Computed values

* epsilon-InSe, uniaxial [11-20] strain of +1%: LDA energy relative to the unstrained cell 0.481 meV/atom, uniaxial stress, positive in tension 0.564 GPa
* HfTaAg in P4/nmm, No. 129: r2SCAN lattice constant a 3.415 Å, lattice constant c 9.684 Å, density 13.74 g/cm³, mean distance to the nearest neighbour 2.863 Å
* epsilon-Ti$_{2}$N in P4$_{2}$/mnm, No. 136: WC volume 12 Å³/atom [measured: volume = 12.37 Å³/atom (diffraction)]
* Ba2ZnTe2F2 in P-4m2: GLLB-SC hole mass (harmonic mean over directions) 0.759 m_e
* ZnAlAsS in R3m, No. 160: PBEsol electron effective mass 0.16 m_e
* ZnS in P3m1, No. 156, -1.5% biaxial strain parallel to (10-10): HSE06 lowest optical phonon at the zone centre (negative if imaginary) 32.83 cm⁻¹
* AlInAsBi in Pmm2, No. 25: HSE06 formation energy -0.2 eV/atom
* Co$_{2}$B in I4/mcm, No. 140: LDA formation energy -0.3 eV/atom
* Rb$_{2}$PdH$_{6}$ in Fm-3m, No. 225: rSCAN (remark: doubtful) hole mass (harmonic mean over directions) 3.911 m_e
* ordered BCl$_{1.5}$I$_{1.5}$ in P-6, No. 174: LDA (remark: doubtful: it relaxed to a cell whose proportions differ from the given one's by over 8%) formation energy -0.7 eV/atom
* HfF$_{4}$ in Fdd2, No. 43: TASK theoretical band gap 8.7 eV
* Mn3Ni in Pm-3m: PBEsol (remark: doubtful) formation energy 0.0 eV/atom